Simulation summary

N2SrTi (space group P4/nmm) by DFT-HSE06 → theoretical smallest direct band-gap energy Eg,dir 1.99 eV, crystallographic density Dx 4.72 g/cm³ [experiment: band gap = 1.63 eV (polycrystal, optical absorption edge)]
F8ThTi (space group P4/nbm) by r2SCAN+rVV10 → theoretical smallest direct band-gap energy Eg,dir 1.64 eV
H4Na3Rh (space group I4/mmm) by DFT-HSE06 → theoretical smallest direct band-gap energy Eg,dir 1.51 eV
CdMg5S6 (space group Cm) by r2SCANh → theoretical smallest direct band-gap energy Eg,dir 4.12 eV, crystallographic density Dx 2.56 g/cm³, decomposition energy ΔEd (compound minus competing phases) 27 meV/atom
I2La2Sn (space group P-3m1) by DFT-HSE06 → theoretical smallest direct band-gap energy Eg,dir 0.73 eV
CsLiSc2S4 (space group R-3m) by DFT-HSE06 → theoretical smallest direct band-gap energy Eg,dir 3.49 eV
BrK2NaSe2 (space group P6_3/mmc) by DFT-HSE06 → theoretical smallest direct band-gap energy Eg,dir 2.20 eV
trifluorochlorosilane (SiClF3) (space group Cmc2_1) by DFT-HSE06 → theoretical smallest direct band-gap energy Eg,dir 8.03 eV